compound & space group & theory & result & observed \\
\hline
orthorhombic potassium tetrathioantimonate & - & LAK & lattice constant a 10.693 Å; lattice constant b 11.388 Å; lattice constant c 7.697 Å & a = 10.712, b = 11.289, c = 7.705 Å (diffraction, on the paper's own axes) \\
Cr7C3 & Pnma & BLYP & lattice constant a 4.596 Å; lattice constant b 6.921 Å; lattice constant c 12.253 Å & a = 4.526, b = 7.01, c = 12.142 Å (diffraction, on the paper's own axes) \\
Li2WO3(TeO3) & P21/c & rVV10 & lattice constant a 5.426 Å; lattice constant b 13.128 Å; lattice constant c 8.553 Å; cell angle β 125.24 degrees & - \\
CsCl-type rhodium aluminide & - & vdW-DF-cx & lattice constant a 2.979 Å & a = 2.981 Å (B2) \\